Formula & Symmetry & System & measured & Method & Remark & Theoretical Eg (direct) [eV] \\
\hline
orthorhombic barium diiodide & - & - & - & HSE & - & 4.44 \\
farringtonite (magnesium orthophosphate) & - & - & - & GGA-PBEsol & - & 5.19 \\
δ-Er2S3 & P21/m & on the r2SCAN structure & band gap 2.58 eV (monoclinic, single crystal) & r2SCAN0 & 4f levels left out & 3.23 \\
trigonal Zn₃In₂S₆ & P3m1, trigonal & - & band gap 2.8 eV (optical absorption) & HSE & - & 0.79 \\
monoclinic Bi₂CdS₄ & C2/m, monoclinic & - & - & HSE06+D3 & - & 2.09 \\
rock-salt yttrium(III) nitride & - & structure from r2SCAN relaxation & smallest direct gap 1.45 eV (powder, optical absorption edge) & QSGW with the vertex & - & 2.02 \\
orthorhombic vanadium oxymonochloride & Pmmn, orthorhombic & at the r2SCAN+U+rVV10 geometry & band gap 2.1 eV & HISS & - & 4.47 \\
TlHgCl3 & Pnma & on the r2SCAN+rVV10 structure & band gap 2.74 eV (single crystal, 292 K, optical absorption edge) & QSGW & - & 5.07 \\
antifluorite diberyllium carbide & - & - & - & r2SCANh & - & 5.25 \\
tetragonal BaNd₂ZnO₅ & I4/mcm, tetragonal & - & - & BLYP & 4f levels left out & 3.34 \\
cubic lithium zinc phosphide & F4̄3m, cubic & structure from r2SCAN relaxation & - & DD-r2SCANH with spin-orbit coupling & - & 2.77 \\
M-type hexaferrite PbFe₁₂O₁₉ & - & - & - & PBE+U & - & 1.72 \\
monoclinic dilead trioxide & P2₁/c, monoclinic & - & - & r2SCAN+rVV10 & - & 1.53 \\
tellurantimony (diantimony tritelluride) & - & - & - & r2SCAN+D3 & - & 0.31 \\
defect chalcopyrite mercury gallium sulfide & - & structure from r2SCAN relaxation & smallest direct gap 2.84 eV (thiogallate, 300 K, optical) & r2SCAN0 & - & 3.56 \\
β-GeS2 & P21/c & on the r2SCAN+rVV10 structure & - & HISS & - & 3.99 \\